CaEu4F10 (Immm)
functional: r2SCAN
volume per atom: 15.7 Å3/atom

hexagonal SrTl₂ (P6₃/mmc, hexagonal)
functional: r2SCAN
volume per atom: 31.5 Å3/atom
lab value: volume 30.53 Å³/atom (diffraction)

monoclinic PtAgAu₃ (C2/c, monoclinic)
functional: r2SCAN
volume per atom: 16.9 Å3/atom

triclinic Fe₂CrTi₃(PO₄)₆ (P1, triclinic)
functional: r2SCAN+U
volume per atom: 12.2 Å3/atom